Simulation summary

Q: What does DFT (LDA) give for Pd2NCl (space group P-4m2)?
A: The Hill-averaged shear modulus G_H is 18.64 GPa, the Hill-averaged Young's modulus is 53.48 GPa, the elastic stiffness constant C11 is 201.4 GPa, the elastic stiffness constant C12 is 62.12 GPa, the elastic stiffness constant C13 is 114.9 GPa and the elastic stiffness constant C33 is 282.0 GPa.

Q: What does MACE-MPA-0 (machine-learned potential) give for AlB2As2P (space group P3m1)?
A: The Hill-averaged shear modulus G_H is 34.29 GPa, the Hill-averaged Young's modulus is 91.80 GPa, the elastic stiffness constant C11 is 125.7 GPa, the elastic stiffness constant C12 is 50.92 GPa, the elastic stiffness constant C13 is 87.89 GPa and the elastic stiffness constant C33 is 206.0 GPa.

Q: What does MACE-MPA-0 (machine-learned potential) give for YMn3Nb3Ge6 (space group P6mm)?
A: The Hill-averaged shear modulus G_H is 76.54 GPa, the Hill-averaged Young's modulus is 191.9 GPa, the elastic stiffness constant C11 is 212.8 GPa, the elastic stiffness constant C12 is 80.58 GPa, the elastic stiffness constant C13 is 78.08 GPa and the elastic stiffness constant C33 is 275.3 GPa.

Q: What does MACE-MPA-0 (machine-learned potential) give for SnSi4C3Ge2 (space group P3m1)?
A: The Hill-averaged shear modulus G_H is 20.56 GPa, the Hill-averaged Young's modulus is 57.64 GPa, the elastic stiffness constant C11 is 210.3 GPa, the elastic stiffness constant C12 is 78.38 GPa, the elastic stiffness constant C13 is 49.87 GPa and the elastic stiffness constant C33 is 133.4 GPa.

Q: What does MACE-MPA-0 (machine-learned potential) give for SnGeSi4 (space group P3m1)?
A: The Hill-averaged shear modulus G_H is 34.91 GPa, the Hill-averaged Young's modulus is 90.65 GPa, the elastic stiffness constant C11 is 122.9 GPa, the elastic stiffness constant C12 is 48.66 GPa, the elastic stiffness constant C13 is 47.69 GPa and the elastic stiffness constant C33 is 142.2 GPa.

Task: estimate the PET-MAD-S 1.6 (machine-learned potential) result for In2GaNAs2 (space group Imm2).
Answer: Hill-averaged shear modulus G_H 35.12 GPa and Hill-averaged Young's modulus 91.74 GPa

Task: estimate the DFT-PBE result for ZnTiCSe (space group R3m).
Answer: Hill-averaged shear modulus G_H 24.39 GPa, Hill-averaged Young's modulus 63.62 GPa, elastic stiffness constant C11 109.6 GPa, elastic stiffness constant C12 36.85 GPa and elastic stiffness constant C13 26.06 GPa

Task: estimate the DFT-PBEsol result for Sc2InYN4 (space group P4/mmm).
Answer: Hill-averaged shear modulus G_H 125.4 GPa, Hill-averaged Young's modulus 308.1 GPa, elastic stiffness constant C11 360.5 GPa, elastic stiffness constant C12 81.56 GPa and elastic stiffness constant C13 117.0 GPa

Q: What does PET-OMat-S (machine-learned potential) give for rock-salt RbCl (space group Fm-3m)?
A: The Hill-averaged shear modulus G_H is 7.67 GPa, the Hill-averaged Young's modulus is 19.53 GPa, the elastic stiffness constant C11 is 31.66 GPa, the elastic stiffness constant C12 is 5.67 GPa, the elastic stiffness constant C44 is 5.31 GPa and the ν_VRH is 0.273.
Experimentally, it has a shear modulus of 7.69 GPa (rock salt, 300 K, Hill average of single-crystal elastic constants, resonance), a Young's modulus of 19.73 GPa (NaCl structure, polycrystal, 298 K, Voigt-Reuss-Hill average of single-crystal constants, from single-crystal elastic constants), a C11 of 36.46 GPa (295 K), a C12 of 6.2 GPa (cubic, 298 K), a C44 of 4.84 GPa (210 K) and a Poisson's ratio of 0.297 (rock salt, 295 K, Hill average from single-crystal stiffnesses, ultrasonic pulse).

Task: estimate the SevenNet-l3i5 (machine-learned potential) result for CoAg (space group Cmmm).
Answer: Hill-averaged shear modulus G_H 33.45 GPa, Hill-averaged Young's modulus 92.95 GPa, ν_VRH 0.389, aggregate compressional wave velocity V_P 4.398 km s⁻¹, transverse elastic wave velocity in the polycrystal 1.873 km s⁻¹ and θ_D from elastic constants 258.4 K

Task: estimate the MACE-MPA-0 (machine-learned potential) result for ordered Ge0.1Si0.9 (space group R3m).
Answer: Hill-averaged shear modulus G_H 47.95 GPa, Hill-averaged Young's modulus 121.0 GPa, elastic stiffness constant C11 159.8 GPa, elastic stiffness constant C12 53.11 GPa, elastic stiffness constant C13 40.86 GPa and elastic stiffness constant C33 170.6 GPa

Q: What does MACE-MPA-0 (machine-learned potential) give for Ba3ZrSn2O9 (space group P4/mmm)?
A: The Hill-averaged shear modulus G_H is 82.36 GPa, the Hill-averaged Young's modulus is 205.9 GPa, the elastic stiffness constant C11 is 254.0 GPa, the elastic stiffness constant C12 is 76.48 GPa, the elastic stiffness constant C13 is 78.71 GPa and the elastic stiffness constant C33 is 259.2 GPa.

Q: What does MACE-MPA-0+D3(BJ) (machine-learned potential) give for Ga6P4SbAs (space group Cm)?
A: The Hill-averaged shear modulus G_H is 41.28 GPa and the Hill-averaged Young's modulus is 105.5 GPa.

Task: estimate the PET-MAD-S 1.6 (machine-learned potential) result for ordered Ga0.5In0.5N (space group P4/mmm).
Answer: Hill-averaged shear modulus G_H 122.3 GPa, Hill-averaged Young's modulus 308.5 GPa, elastic stiffness constant C11 404.9 GPa, elastic stiffness constant C12 77.92 GPa, elastic stiffness constant C13 162.1 GPa and elastic stiffness constant C33 323.5 GPa

Task: estimate the SevenNet-l3i5 (machine-learned potential) result for PtAgCu4 (space group Pm).
Answer: Hill-averaged shear modulus G_H 41.42 GPa and Hill-averaged Young's modulus 114.2 GPa

Task: estimate the MACE-MPA-0 (machine-learned potential) result for Sr2Pd2Zn (space group C2/c).
Answer: Hill-averaged shear modulus G_H 21.04 GPa, Hill-averaged Young's modulus 54.29 GPa, ν_VRH 0.290, aggregate compressional wave velocity V_P 3.416 km s⁻¹, transverse elastic wave velocity in the polycrystal 1.858 km s⁻¹ and θ_D from elastic constants 211.9 K

Q: What does SevenNet-l3i5 (machine-learned potential) give for Mn3AgZn4 (space group Cmmm)?
A: The Hill-averaged shear modulus G_H is 29.46 GPa, the Hill-averaged Young's modulus is 79.65 GPa, the ν_VRH is 0.352, the aggregate compressional wave velocity V_P is 4.087 km s⁻¹, the transverse elastic wave velocity in the polycrystal is 1.954 km s⁻¹ and the θ_D from elastic constants is 269.1 K.

Task: estimate the PBE+D3(BJ) result for alpha-zirconium nitride iodide.
Answer: Hill-averaged shear modulus G_H 27.41 GPa, Hill-averaged Young's modulus 66.98 GPa and ν_VRH 0.222

Task: estimate the RPBE result for wurtzite InSb (space group P63mc) (remark: doubtful).
Answer: Hill-averaged shear modulus G_H 17.80 GPa, Hill-averaged Young's modulus 45.17 GPa, elastic stiffness constant C11 58.08 GPa, elastic stiffness constant C12 23.90 GPa, elastic stiffness constant C13 15.05 GPa and elastic stiffness constant C33 68.81 GPa
In the lab, InSb (F-43m) shows a shear modulus of 23 GPa (isotropic average). In the lab, InSb (zincblende, F-43m) shows a Young's modulus of 61.9 GPa (isotropic polycrystal average).

Task: estimate the GFN1-xTB (tight binding) result for ordered GaP0.8As0.2 (space group Imm2).
Answer: Hill-averaged shear modulus G_H 37.43 GPa, Hill-averaged Young's modulus 94.55 GPa, ν_VRH 0.263, hardness (Vickers, empirical estimate) 5.651 GPa, aggregate compressional wave velocity V_P 5.399 km s⁻¹ and transverse elastic wave velocity in the polycrystal 3.061 km s⁻¹

Q: What does PET-OMat-S (machine-learned potential) give for PbZnTe2 (space group R-3m)?
A: The Hill-averaged shear modulus G_H is 10.11 GPa, the Hill-averaged Young's modulus is 28.20 GPa, the elastic stiffness constant C11 is 58.68 GPa, the elastic stiffness constant C12 is 39.91 GPa, the elastic stiffness constant C13 is 33.86 GPa and the elastic stiffness constant C33 is 70.34 GPa.

Q: What does revTPSS give for cubic lead zirconate?
A: The Hill-averaged shear modulus G_H is 82.40 GPa, the Hill-averaged Young's modulus is 212.3 GPa, the elastic stiffness constant C11 is 327.1 GPa, the elastic stiffness constant C12 is 86.74 GPa and the elastic stiffness constant C44 is 63.74 GPa.
Measurements on PbZrO3 (Pm-3m) find a C11 of 212 GPa (cubic perovskite, single crystal, paraelectric phase, 151 K above Tc, slightly clamped, Brillouin light scattering) and a C44 of 71.3 GPa (cubic perovskite, single crystal, paraelectric phase, about 151 K above the antiferroelectric transition, Brillouin light scattering).

Task: estimate the PET-OMat-S (machine-learned potential) result for HfSi3C3Sn (space group Cm).
Answer: Hill-averaged shear modulus G_H 61.43 GPa, Hill-averaged Young's modulus 151.9 GPa, ν_VRH 0.236, aggregate compressional wave velocity V_P 5.496 km s⁻¹, transverse elastic wave velocity in the polycrystal 3.230 km s⁻¹ and θ_D from elastic constants 434.9 K

Task: estimate the DFT-PBE result for In2AlAs3 (space group I-4m2) (in the In2AlP3 lattice).
Answer: Hill-averaged shear modulus G_H 28.47 GPa, Hill-averaged Young's modulus 77.26 GPa, elastic stiffness constant C11 137.3 GPa, elastic stiffness constant C12 56.12 GPa and elastic stiffness constant C13 77.94 GPa

Task: estimate the MEAM (force field) result for FeCoNi2 (space group Pmm2).
Answer: Hill-averaged shear modulus G_H 88.90 GPa and Hill-averaged Young's modulus 231.8 GPa

Q: What does PET-OMat-S (machine-learned potential) give for MnPtP (space group F-43m)?
A: The Hill-averaged shear modulus G_H is 20.18 GPa, the Hill-averaged Young's modulus is 57.36 GPa, the elastic stiffness constant C11 is 139.8 GPa, the elastic stiffness constant C12 is 112.7 GPa, the elastic stiffness constant C44 is 26.29 GPa and the ν_VRH is 0.421.

Task: estimate the PET-OMat-S (machine-learned potential) result for NbNiSi (space group F-43m).
Answer: Hill-averaged shear modulus G_H 58.14 GPa, Hill-averaged Young's modulus 157.5 GPa, elastic stiffness constant C11 256.8 GPa, elastic stiffness constant C12 142.6 GPa, elastic stiffness constant C44 58.82 GPa and ν_VRH 0.355

Task: estimate the PET-OMAD-S (machine-learned potential) result for SiGe (space group Imm2).
Answer: Hill-averaged shear modulus G_H 45.20 GPa and Hill-averaged Young's modulus 113.3 GPa

Q: What does PET-OMat-S (machine-learned potential) give for Cd2Mg2S3Te (space group P3m1)?
A: The Hill-averaged shear modulus G_H is 15.43 GPa, the Hill-averaged Young's modulus is 41.67 GPa, the elastic stiffness constant C11 is 67.18 GPa, the elastic stiffness constant C12 is 36.51 GPa, the elastic stiffness constant C13 is 35.14 GPa and the elastic stiffness constant C33 is 68.90 GPa.

Task: estimate the SevenNet-0 (machine-learned potential) result for CdTe (space group P6422).
Answer: Hill-averaged shear modulus G_H 10.17 GPa, Hill-averaged Young's modulus 27.84 GPa, ν_VRH 0.369, aggregate compressional wave velocity V_P 2.825 km s⁻¹, transverse elastic wave velocity in the polycrystal 1.287 km s⁻¹ and θ_D from elastic constants 135.4 K
Experimentally, CdTe (F-43m) has a shear modulus of 14.2 GPa and a Debye temperature of 161 K (calorimetric, low-temperature heat capacity). Experimentally, CdTe (zincblende, F-43m) has a Young's modulus of 37 GPa, a Poisson's ratio of 0.41, a longitudinal speed of sound of 3.4 km/s (300 K) and a transverse speed of sound of 1.7 km/s (300 K).

Q: What does DFT-PBEsol give for wurtzite GaN (space group P63mc)?
A: The Hill-averaged shear modulus G_H is 106.7 GPa, the Hill-averaged Young's modulus is 269.3 GPa, the elastic stiffness constant C11 is 343.0 GPa, the elastic stiffness constant C12 is 127.5 GPa and the elastic stiffness constant C13 is 93.18 GPa.
In the lab, it shows a shear modulus of 120 GPa (isotropic average), a Young's modulus of 308 GPa (single crystal), a C11 of 374 GPa (wurtzite), a C12 of 145 GPa (298 K) and a C13 of 110 GPa (wurtzite, 298 K).

Task: estimate the EAM (force field) result for NiPd (space group P63/mmc).
Answer: Hill-averaged shear modulus G_H 43.07 GPa, Hill-averaged Young's modulus 117.6 GPa, elastic stiffness constant C11 224.6 GPa, elastic stiffness constant C12 136.7 GPa, elastic stiffness constant C13 97.78 GPa and elastic stiffness constant C33 206.2 GPa